AlCuMo in I4mm, no. 107; MS1; atomic volume: 13.8 Å3/atom
Sr2P in I41/amd, no. 141; PBEsol; E_form: -0.83 eV atom⁻¹
Al2InScN4 in P-4m2, no. 115; PET-OMat-S+D3(BJ) (machine-learned potential); minimum optical phonon frequency ω_min at the Γ point (imaginary modes negative): 117.2 cm-1; Tr(κL)/3 at 300 K: 61.23 W/(m·K); κph(300 K) perpendicular to the c axis: 79.30 W/(m·K); κL,c(300 K): 25.10 W/(m·K); κl,avg (300 K, no isotope scattering): 61.46 W/(m·K)
BiTeO in I4/mmm, no. 139; PET-OMAD-S (machine-learned potential) (remark: without LO-TO splitting); maximum zone-center phonon frequency (no LO-TO splitting): 351 cm-1
Ga3IrMg3Ge2 in P-62m, no. 189; PBEsol (remark: doubtful); density of states within about 0.2 eV of the Fermi energy: 0.359 states/eV per atom
CdMgGe2P4 in I-4, no. 82; r2SCAN; density ρ: 3.788 g/cm3; mean nearest-neighbour distance: 2.388 angstrom; cell parameter a: 5.759 angstrom; unit-cell parameter c: 10.73 angstrom; average of the 4 shortest interatomic distances from the Ge site: 2.334 angstrom
CsNa2LaI6 in R3; PET-OMat-S (machine-learned potential) (remark: without LO-TO splitting); maximum zone-center phonon frequency (no LO-TO splitting): 141 cm-1
In2RhSc3 in P4/mmm, no. 123; HISS; atomic volume: 20.4 Å3/atom
In4S3SeTe2 in R3m, no. 160; HSE06+D3(BJ); atomic volume: 24.3 Å3/atom
dehydroxylated pyrophyllite (Al2Si4O11), under biaxial strain of +2.25% in the (001) plane, other dimensions fixed; DD-PBE0; theoretical bandgap: 8.52 eV
GaTa3 in P4/mmm, no. 123; GAM; minimum optical phonon frequency ω_min at the Γ point (imaginary modes negative): 129.0 cm-1
SrNa2GeI6 in R3, no. 146; r2SCAN; E_form: -1.38 eV atom⁻¹
Al4PtRh3 in Pmmm, no. 47, at 1.5 gigapascals; r2SCAN; longest center-to-vertex distance in the Al coordination polyhedron: 3.186 angstrom; change in cell volume: -0.701 %
Mg3CdTe4 in R3m, no. 160; AM05; atomic volume: 34.0 Å3/atom
AlZn3Mg2 in R-3m, no. 166; r2SCAN; cell parameter a: 5.208 angstrom; unit-cell parameter c: 12.77 angstrom; density ρ: 4.513 g/cm3; mean nearest-neighbour distance: 2.754 angstrom; shortest Zn nearest-neighbour distance: 2.604 angstrom; longest center-to-vertex distance in the Zn coordination polyhedron: 2.606 angstrom
Ga3PAs2 in P3m1, +1% uniaxial strain along [0001]; PBEsol on HSE06 bands with spin–orbit coupling; electron mobility averaged over all directions at 300 K: 5264 cm2/V·s; electron mobility μe in the loading direction at T = 300 K: 5362 cm2/V·s; mean electron mobility transverse to the applied stress at 300 K: 5215 cm2/V·s; isotropically averaged hole mobility (T = 300 K): 593.5 cm2/V·s; hole mobility along the stress direction at 300 K: 185.0 cm2/V·s; mean hole mobility transverse to the applied stress at 300 K: 797.8 cm2/V·s
Tl4SSe in C2/m, no. 12; rVV10; cell parameter a: 13.72 angstrom; unit-cell edge length b: 4.435 angstrom; unit-cell parameter c: 7.685 angstrom; density ρ: 7.960 g/cm3; mean nearest-neighbour distance: 2.994 angstrom; lattice parameter β (conventional cell): 124.0 °
In4SbAs5 in Imm2, on the lattice of In4GaAs5; PBEsol; minimum optical phonon frequency ω_min at the Γ point (imaginary modes negative): -32.83 cm-1
Hf3NbC4 in P4/mmm; PET-MAD-S 1.6 (machine-learned potential) (remark: without LO-TO splitting); maximum zone-center phonon frequency (no LO-TO splitting): 636 cm-1
AlB2-type HfB2 in P6/mmm; HSE06; atomic volume: 9.9 Å3/atom; vs expt.: volume = 9.90 Å³/atom (diffraction)
Hf3MoCN3 in Pm-3m; PBEsol; K0: 285 GPa
Li2ZrI6 in R-3; r2SCAN+rVV10+SOC; average electron effective mass: 1.64 m_0
Zr4CO3 in P2/m, no. 10; PBEsol; electrical resistivity at 300 K: 27.8 μΩ cm
HfNbC in R3m, on the lattice of TiNbC; r2SCAN; mean nearest-neighbour distance: 2.158 angstrom; average of the 3 shortest interatomic distances from the Hf site: 2.205 angstrom